Computed values

| Compound | Symmetry | System | Method | Remark | Result | measured |
|---|---|---|---|---|---|---|
| InCu$_{2}$ | Fd$\bar{3}$m | - | PET-OMat-S (machine-learned potential) | - | energy of formation -0.03 eV per atom | InCu2 (η, P63/mmc): formation enthalpy -24 kJ/mol |
| monoclinic CsK2RbAu2P2 | Pm, No. 6 | (001) plane strained biaxially by +2%, remaining dimensions unchanged | DFT-HSE06 | - | lowest optical phonon at the zone centre (negative if imaginary) 25.01 cm⁻¹ | - |
| MnSF | P3m1 | - | LDA (VWN) | not the ground state | net moment 1.32 μB per atom | - |
| LuGeS | P4/nmm | - | DFT-PBEsol | - | volume 19.1 Å³ per atom | - |
| LuCsSe$_{2}$ | P6$_{3}$/mmc | on the lattice of CsLuS2 | DFT (LDA) | - | calculated band gap 1.37 eV | - |
| B2 cobalt monoaluminide | - | +3% shear strain between [001] and [110] | DFT-HSE06 | without LO-TO splitting | top optical phonon 364 cm⁻¹ | - |
| barium monoxide (BaO) | F$\bar{4}$3m | - | r2SCAN+D3(BJ)-ATM | without LO-TO splitting | top optical phonon 268 cm⁻¹ | BaO (Fm-3m): highest zone-centre phonon 146 cm⁻¹ (infrared TO mode) |
| TiB | Cmcm | - | DFT-PBEsol | - | energy of formation -0.88 eV per atom | TiB (orthorhombic, Pnma): formation enthalpy -160.2 kJ/mol (298 K) |